Calculated properties

1. stannite-type Cu$_2$ZnGeTe$_4$, Ti on the Zn site, on 1 of 4 sublattice sites: PBEsol+DMFT largest lasting magnetic moment of any d shell in the paramagnetic regime 1.364 μB, largest instantaneous d-electron local moment 1.985 μB
2. Sc$_3$Ir$_2$Sn (P4/mmm): r2SCAN+D3(BJ)-ATM heat of formation -0.98 eV per atom
3. MnAu$_{14}$Ge (Amm2), neutral Mn interstitial, calculated in a cell of 32 atoms: r2SCAN largest displacement magnitude among host-lattice atoms 2.147 Å
4. K2HfTaO6 (Fm-3m), La substituting for K, 1 in 8: SG4 energy of substitution -7.99 eV
5. Sr$_2$Au$_3$Ag (Cm), (010)-oriented surface, d$_{slab}$ = 4.7 Å: r2SCAN+SOC DOS near E$_F$ (about ±0.2 eV) 0.292 states/eV per atom
6. SnGe$_3$ (Pmm2), (110)-oriented surface, film thickness: 7.1 Å, termination: H: r2SCAN E$_{vac}$ − E$_{VBM}$ 5.12 eV
7. LuCo$_3$B$_2$ (P6/mmm), Zr on the Lu site, on 1 of 6 sublattice sites: r2SCAN DOS near E$_F$ (about ±0.4 eV) 0.526 states/eV per atom
8. TaNbC$_2$ (I4$_1$/amd), (001)-oriented surface, d$_{slab}$ = 4.4 Å: r2SCAN+SOC DOS near E$_F$ (about ±0.2 eV) 0.344 states/eV per atom
9. Rh2NiAl4 (R-3m), neutral Ni vacancy, 28-atom cell, from the pure elements: HSE06 (remark: doubtful: it includes the strain energy of another functional's geometry) defect formation energy 1.73 eV
10. CaI$_2$ (calcium iodide) (R$\bar{3}$m), atomically thin sheet, layer count 4: r2SCAN+rVV10 E$_{vac}$ − E$_{VBM}$ 6.96 eV
11. Ru2Rh2NiAl5, (110) film, about 8 Å thick: optB86b-vdW DOS near E$_F$ (about ±0.2 eV) 0.531 states/eV per atom
12. TiS2 (P-3m1), Mg substituting for Ti, 1 in 9: rVV10 DOS near E$_F$ (about ±0.4 eV) 0.301 states/eV per atom
13. Ga$_2$SbBi (P$\bar{4}$m2), neutral Bi-site vacancy, supercell size: 32 atoms, reference: pure elements: SOGGA (remark: doubtful) defect formation energy 1.78 eV
14. Cd$_2$HgZn$_2$Se$_5$ (R3m): MACE-MPA-0 (machine-learned potential) cell volume per atom 27.6 Å^3/atom
15. Sc$_2$ZnSnN$_4$ (Pm), neutral N-site vacancy (next to 3 Sc and 1 Sn), calculated in a cell of 32 atoms: HSE06 computed largest energy gap near the Fermi level 1.279 eV, computed highest occupied to lowest unoccupied eigenvalue gap 0.715 eV, total spin moment m$_s$ of the cell 1 μB, maximum local spin moment 0.067 μB
16. Rb$_2$AgCoCl$_6$ (P$\bar{3}$m1): PET-OMat-S (machine-learned potential) G$_{VRH}$ 3.31 GPa, polycrystalline Young's modulus (Hill) 8.89 GPa, elastic constant C$_{11}$ 20.02 GPa, elastic constant C$_{12}$ 6.18 GPa, elastic constant C$_{13}$ 0.75 GPa, elastic constant C$_{33}$ 31.03 GPa
17. Rb$_2$Cu$_2$TiS$_4$ (P4$_2$/mcm), Zn on the Cu site, on 1 of 8 sublattice sites: r2SCAN energy of substitution 0.77 eV
18. AuCoS$_2$ (P2/c), (010)-oriented surface, d$_{slab}$ = 9.9 Å: PBEsol E$_{surf}$ 0.71 J m-2
19. AuCu$_3$Sn$_4$ (P$\bar{3}$m1), (10$\bar{1}$0)-oriented surface, d$_{slab}$ = 7.2 Å: PBEsol (remark: doubtful) DOS near E$_F$ (about ±0.2 eV) 0.527 states/eV per atom
20. La$_2$OSeF$_2$ (R$\bar{3}$m): r2SCAN unit-cell edge length a 4.154 Å, c lattice constant 44.63 Å [expt.: a = 4.181, c = 44.782 Å (single crystal, single-crystal X-ray diffraction)]
21. Sr$_3$SiO$_5$ (tristrontium silicate) (P4/ncc), Bi on the Sr site (6-fold site), on 1 of 12 sublattice sites: PBEsol+D3(BJ) total spin moment m$_s$ of the cell 0.997 μB, maximum local spin moment 0.376 μB
22. Mo$_2$ReSnS$_8$ (Imm2), W on the Mo site, on 1 of 4 sublattice sites: r2SCAN DOS near E$_F$ (about ±0.4 eV) 0.094 states/eV per atom
23. IrPdSi$_2$ (P2$_1$/m), (001)-oriented surface, d$_{slab}$ = 12.1 Å: optB88-vdW DOS near E$_F$ (about ±0.2 eV) 0.327 states/eV per atom
24. Ti$_6$In$_2$O (Fm$\bar{3}$m), (111)-oriented surface, d$_{slab}$ = 9.5 Å: HSE06 (remark: doubtful: it includes the strain energy of another functional's geometry) E$_{surf}$ 2.12 J m-2